[GGA-PBE] ScSbSeTe2, two-dimensional (2D) nanosheet: formation energy = -0.74 eV atom⁻¹
[MACE-MPA-0 (machine-learned potential)] Mg2TiGeSe6 [R3]: lowest optical phonon frequency at Γ (imaginary shown as negative) = 33.21 1/cm
[r²SCAN+rVV10] ZrTi2S6, two-dimensional (2D) nanosheet (remark: doubtful): electron effective mass = 0.51 m_e
[PBE+D3(BJ)] titanium(IV) sulfide (TiS2) [P-3m1], +3% biaxial strain in the (0001) plane (remark: without LO-TO splitting): top zone-centre optical mode = 354 1/cm
[GGA-PBEsol] paraelectric LN, at 1.5 GPa: average volume per atom = 10.5 Å3/atom; vs measured: LiNbO3 (R-3c) at ambient pressure: volume = 10.29 Å³/atom (diffraction)
[PBE+D3(BJ)] Al2SeS [P-6m2], -2.25% biaxial strain in the (0001) plane: a-axis lattice constant = 3.555 Å, c = 16.20 Å, density = 3.090 g/cm3, ⟨d_NN⟩ = 2.360 Å, shortest bond length from Al to its first coordination sphere = 2.313 Å, longest Al bond length in the first coordination shell = 2.574 Å
[r²SCAN+D3(BJ)] cadmium(II) telluride (CdTe), -1% uniaxial strain along [111]: average volume per atom = 34.2 Å3/atom; vs measured: unstrained CdTe (F-43m): volume = 34.01 Å³/atom (diffraction)
[MACE-MPA-0 (machine-learned potential)] YAlN2 [P-6m2]: average volume per atom = 14.3 Å3/atom
[GGA-PBEsol] lead(II) selenide (PbSe), two-dimensional (2D) nanosheet: in-plane ⟨Y_2D⟩ = 20.04 N/m
[r²SCAN] Zn3S2Se [Cm]: average volume per atom = 20.6 Å3/atom
[GGA-PBEsol] TaN [P63/mmc], on the lattice of MoN: D(E) averaged from about 0.2 eV below to about 0.2 eV above E_F = 0.202 states/eV per atom
[PET-MAD-S 1.6 (machine-learned potential)] Sc7InN8 [C2/m], -1% biaxial strain in the (010) plane: total energy per atom referenced to zero strain = 3.212 meV per atom, half-trace of the in-plane stress tensor (compression negative) = -4.598 GPa
[DFT-LDA] CrRu4NbN6 [P-3m1]: net magnetization = 0.10 μ_B/atom
[DFT-LDA] C11b tungsten silicide: D(E) averaged from about 0.2 eV below to about 0.2 eV above E_F = 0.093 states/eV per atom
[GGA-PBEsol] alpha-quartz silicon dioxide [P3221]: a-axis lattice constant = 4.950 Å, c = 5.442 Å, density = 2.592 g/cm3, ⟨d_NN⟩ = 1.619 Å; vs measured: a = 4.913, c = 5.405 Å (alpha quartz, 298 K, X-ray powder diffraction), density = 2.65 g/cm³ (α-quartz (low quartz))
[SevenNet-l3i5 (machine-learned potential)] TiMo3N4 [P-3m1]: average volume per atom = 10.2 Å3/atom